Calculated properties

Experimentally, ScVO4 (I41/amd) has an optical gap of 3.49 eV (77 K, lowest band of the luminescence excitation spectrum). zircon-type scandium vanadate [I41/amd] was studied in HSE, where its computed width of the largest electronic gap close to EF equals 4.135 eV and its computed ε(lowest unoccupied) − ε(highest occupied) equals 4.135 eV.
BaMgBiF(100) [P4/nmm] (13.9 Å thick) was studied in TM, where its VBM depth below vacuum equals 3.24 eV.